With M06-SX, we obtain for Sn<sub>2</sub>SeS [Pm] a calculated band gap of 0.94 eV.

Calculations on a cadmium substitutional on copper (Cd<sub>Cu</sub>) (site 1 of 2) in AgCu<sub>2</sub>O<sub>4</sub> [P-1] (12.5% Cd doping) with r²SCAN yield a density of states within about 0.4 eV of the Fermi energy of 0.330 states/eV per atom.

Measurements on CeIr2B2C (I4/mmm) find a volume of 12.79 Å³/atom (diffraction). With SG4, we obtain for CeIr2B2C [I4/mmm] a volume of 12.5 Å³/atom.

Calculations on Cu substituting for Cd in CdHg3STe3 [R3m] (1 in 4) with r²SCAN yield a substitution energy E<sub>sub</sub> of 1.14 eV.

Calculations on the (010) surface of MgPb<sub>2</sub>Sn<sub>2</sub>Se<sub>5</sub> [Imm2] (film 12.0 angstroms in thickness) with HSE yield an avg. NN distance r<sub>NN</sub> of 2.746 Å, a geometric slab thickness excluding atomic radii of 9.900 Å and a minimum atomic pair distance r<sub>min</sub> of 2.667 Å.

Calculations on Ni<sub>3</sub>Zn<sub>3</sub>Ga [R-3m] with GGA-PBEsol yield a volume of 12.8 Å³/atom.

Calculations on LaAu<sub>6</sub> [C2/c] with HSE yield a calculated band gap of 0.00 eV.

Calculations on the (010) surface of YSc<sub>4</sub>Hf [Amm2] (film 9.8 angstroms in thickness) with HSE yield a density of states within about 0.2 eV of the Fermi energy of 1.008 states/eV per atom.

With DFT-LDA, we obtain for the (010) surface of AgGaTe<sub>2</sub> (silver gallium ditelluride) [P2<sub>1</sub>/c] (film 12.2 angstroms in thickness) a valence band maximum below the vacuum level of 5.36 eV.

With HSE03, we obtain for Mg<sub>4</sub>SnS<sub>3</sub>Te<sub>2</sub> [Cm] an absorption edge at α = 10 μm⁻¹ of 2.250 eV, a R(589 nm) of 33.50 %, an index of refraction at 589 nm of 3.744, an optical extinction coefficient at a wavelength of 589 nm of 0.120, an index of refraction at 193 nm of 2.106 and an optical extinction coefficient at a wavelength of 193 nm of 2.196.

With HSE, we obtain for La₂YMn₄Sn₄ [Immm] (remark: not the ground state; doubtful: it includes the strain energy of another functional's geometry) an E<sub>form</sub> of -0.52 eV atom⁻¹.

With r²SCAN, we obtain for a niobium substitutional on tantalum (Nb<sub>Ta</sub>) in TaWN [P4/nmm] (1/8 substitution) a substitution energy E<sub>sub</sub> of -0.10 eV.

Calculations on Li substituting for Pd in Y2RhPd [P4/mmm] (1 in 8) with r2SCAN+rVV10 yield a density of states within about 0.4 eV of the Fermi energy of 0.544 states/eV per atom.

With HSE06+D3(BJ), we obtain for neutral Sn on the Ti site in HfTiSnS₆ [P3m1] (pure-element reservoirs, 36-atom supercell) (remark: doubtful: it includes the strain energy of another functional's geometry) a defect formation energy of 2.99 eV.

With r2SCAN+rVV10, we obtain for a neutral missing nitrogen atom (v<sub>N</sub>) (site 2 of 2) in Sr<sub>3</sub>MnN<sub>3</sub> [Cmcm] (pure-element reservoirs, 28-atom supercell) (remark: doubtful: it includes the strain energy of another functional's geometry) a defect formation energy of 2.89 eV.

Calculations on CdTaNbO<sub>6</sub> [Cm] with r2SCAN50 yield a calculated band gap of 8.31 eV.

Calculations on a vanadium substitutional on niobium in Rb<sub>2</sub>NbCl<sub>6</sub> [Fm-3m] (1/4 substitution) with OFR2 (remark: doubtful: a missing or small moment may come from starting with too little spin, or none) yield a density of states within about 0.4 eV of the Fermi energy of 0.553 states/eV per atom, a spin polarization near E<sub>F</sub> of 20.24 % and a total spin moment per cell of 2.113 μB.

With GGA-PBEsol, we obtain for the (001) surface of AgCu<sub>3</sub> [Imma] (film 22.1 angstroms in thickness) (remark: doubtful) a density of states within about 0.2 eV of the Fermi energy of 0.268 states/eV per atom.

Calculations on a bromine substitutional on sulfur (Br<sub>S</sub>) (site 3 of 4) in TiSn<sub>3</sub>S<sub>8</sub> [P-3m1] (1/24 substitution) with HSE06+D3(BJ) yield a calculated width of the largest electronic gap close to E<sub>F</sub> of 1.077 eV and a calculated E<sub>gap</sub> (HOMO-LUMO) of 0.000 eV.

Calculations on Ta4Pt4Si3Ge [Pm] with optPBE-vdW (remark: doubtful: it includes the strain energy of another functional's geometry) yield a TaPtSi–TaPtGe mixing energy (Pnma endmembers as reference) of -4.195 meV atom⁻¹.

With r2SCAN+rVV10, we obtain for the (100) surface of LaYO<sub>2</sub>Te [I4mm] (film 4.0 angstroms in thickness) a calculated band gap of 2.29 eV.

With r²SCAN, we obtain for a neutral Be-on-Zn antisite in MgBeZn2O4 [I-42m] (40-atom cell) a calculated width of the largest electronic gap close to E<sub>F</sub> of 2.885 eV and a calculated E<sub>gap</sub> (HOMO-LUMO) of 2.885 eV.

With TPSS, we obtain for a 2D slab of Hf<sub>3</sub>ZrS<sub>2</sub>Se<sub>6</sub> [Pm] (layer count 2) a valence band maximum below the vacuum level of 5.75 eV.

Calculations on Ga substituting for Si in YRh4Si2 [P42/mnm] (1 in 8) with optPBE-vdW yield a density of states within about 0.4 eV of the Fermi energy of 0.676 states/eV per atom.

With r²SCAN, we obtain for a gallium substitutional on aluminum (Ga<sub>Al</sub>) in G-phase MnAl<sub>12</sub> (1/24 substitution) a unit cell dimension a of 7.418 Å, an average distance from the dopant site to its 11 nearest neighbors of 2.771 Å and a volumetric strain based on volume per atom of -0.035 %.

Calculations on Zr<sub>4</sub>Ag<sub>3</sub>AuZn<sub>8</sub> [Imm2] with HSEsol (remark: doubtful: it includes the strain energy of another functional's geometry) yield a ZrAuZn<sub>2</sub>–ZrAgZn<sub>2</sub> mixing energy (Cmcm endmembers as reference) of 1.394 meV atom⁻¹.

With DFT-LDA, we obtain for Si substituting for C in Ta3CN2 [P-6m2] (1 in 8) a density of states within about 0.4 eV of the Fermi energy of 0.431 states/eV per atom.

With PET-MAD-S 1.6+D3(BJ) (machine-learned potential), we obtain for Cs<sub>2</sub>NH<sub>5</sub> [Cm] a volume of 19.6 Å³/atom.

Calculations on the (001) surface of WCr [Imma] (film 17.0 angstroms in thickness) with GGA-PBEsol yield a calculated band gap of 0.00 eV.

With HSE12+SOC, we obtain for the NaLiZnSe₂ (010) surface [C2/m] (6.1-Å-thick slab) an electron affinity (EA) of 3.00 eV.

Calculations on a 2D slab of CoPtSe<sub>4</sub> [P2/m] (layer count 2) with GGA-PBEsol yield a density of states within about 0.2 eV of the Fermi energy of 0.685 states/eV per atom.

Calculations on Ga<sub>2</sub>AlBAs<sub>4</sub> [Cm] with GGA-PBEsol yield a softest optical mode frequency at q = 0 (negative if unstable) of 65.80 cm⁻¹.